Q: What does DFT (r2SCAN) give for BaAg2SiS4 in I-42m?
A: The atomic volume is 23.1 Å³/atom.

Q: What does DFT (r2SCAN) give for the (121) facet of TaNbNi8 in P4/m (no spin)?
A: The work function φ is 4.83 eV.

Task: estimate the DFT (r2SCAN) result for Al3O3N in R-3m.
Answer: density 3.74 g cm⁻³, signed distance to the hull of all other phases (positive above) 57 meV per atom and cohesive energy (E_coh) 6.21 eV atom⁻¹
Experimentally, Al3O3N (cubic, Fd-3m) has a density of 3.78 g/cm³ (calculated from lattice parameter).

Q: What does DFT (r2SCAN) give for ZnSnP2 in P-4m2 (temperature: 300, grain: 20)?
A: The lattice thermal conductivity along the most conductive direction at 300 K (BTE, r2SCAN) is 49.93 W/mK, the average lattice thermal conductivity κL at 300 K without isotope scattering (Boltzmann transport equation, r2SCAN) is 57.03 W/mK, the proportion of heat-carrying phonon scattering due to four-phonon interactions in an r2SCAN BTE calculation at 300 K is 16.3 %, the mean free path above which phonons carry half of the heat at 300 K (Boltzmann transport, r²SCAN) is 477.3 nm, the a-axis lattice thermal conductivity at 300 K (r2SCAN, phonon BTE) is 49.93 W/mK and the κL along b at 300 K (r2SCAN, phonon BTE) is 49.93 W/mK.
Measurements on ZnSnP2 (I-42d) find a thermal conductivity of 4.2 W/(m K) (polycrystal, 300 K, flash thermal diffusivity).

Q: What does DFT (r2SCAN) give for SrLaAlGeO6 in F-43m?
A: The bulk modulus B0 is 203 GPa.

Q: What does r2SCAN+rVV10 give for the (001) facet of Ba4ZnGaN4 in Cmmm?
A: The surface energy per unit area is 0.54 J/m².

Task: estimate the r2SCAN's bands fitted to HSE06's (with spin-orbit coupling) result for Se2S in C2 (temperature: 600, bands: hse06, carriers: holes, doping: 19).
Answer: E_CBM − E_VBM of the bands used (HSE06+SOC) 2.03 eV

Task: estimate the Boltzmann equation in r2SCAN result for ZrSn2O6 in P4_2/mnm (temperature: 300).
Answer: lattice thermal conductivity (κxx + κyy + κzz)/3 at 300 K in r2SCAN 25.0 W/mK, lowest directional κL at 300 K (r2SCAN, phonon BTE) 22.71 W/mK, κph anisotropy ratio (max/min, 300 K, r2SCAN-BTE) 1.30, mean relative spectral width of the phonon modes at 300 K from Boltzmann transport theory at the r²SCAN level 1.14 % and off-diagonal fraction κOD/κL at 300 K (BTE, r2SCAN) 2.15 %

Q: What does r2SCAN+U with independent particles and r2SCAN+U's gap give for Cu3VO4 in I-42m?
A: The spread of the absorption onset energy E_onset between polarisations is 0.06 eV, the high-frequency dielectric constant ε∞ in the independent-particle approximation is 7.53 and the optical absorption coefficient α at 589 nm is 20.06 per μm.

Q: What does Boltzmann equation in r2SCAN+rVV10 give for GaAlGe4As2 in R3m (temperature: 300)?
A: The mean phonon thermal conductivity κph at 300 K calculated using r2SCAN with van der Waals corrections is 36.3 W/mK, the lowest directional κL at 300 K (r2SCAN, phonon BTE) is 27.40 W/mK, the κph anisotropy ratio (max/min, 300 K, r2SCAN-BTE) is 1.49, the mean relative spectral width of the phonon modes at 300 K from Boltzmann transport theory at the r²SCAN level is 0.42 % and the off-diagonal fraction κOD/κL at 300 K (BTE, r2SCAN) is 0.47 %.

Task: estimate the r2SCAN+U result for SrW2O6 in C2/m.
Answer: phonon mean free path at 50% cumulative lattice thermal conductivity at 300 K (BTE, r2SCAN+U) 22.3 nm and 4-phonon to total scattering rate ratio τ_4ph⁻¹/τ_tot⁻¹ for heat-carrying modes (phonon BTE, r2SCAN+U, 300 K) 6.0 %

Task: estimate the the Bethe-Salpeter equation for an X-ray absorption spectrum (on r2SCAN's bands) result for α-N2O4.
Answer: Bethe–Salpeter N 1s photoabsorption cross section at the lowest-energy peak 6.73 Mb

Q: What does r2SCAN+rVV10 give for the (10-1) facet of K2AuAsS4 in P2_1/m?
A: The ionization potential (IP) is 4.55 eV.

Task: estimate the r2SCAN+U result for Cs2Mo4O13 in R3.
Answer: magnetic moment per atom 0.00 μ_B/atom

Task: estimate the hybrid DFT (HSE06) result for BeB7As7Te in Pmm2.
Answer: computed minimum direct band gap 0.69 eV, density 5.28 g cm⁻³ and signed distance to the hull of all other phases (positive above) 123 meV per atom

Task: estimate the DFT (r2SCAN) result for LuCuTe2 in R3m.
Answer: E_f -0.98 eV atom⁻¹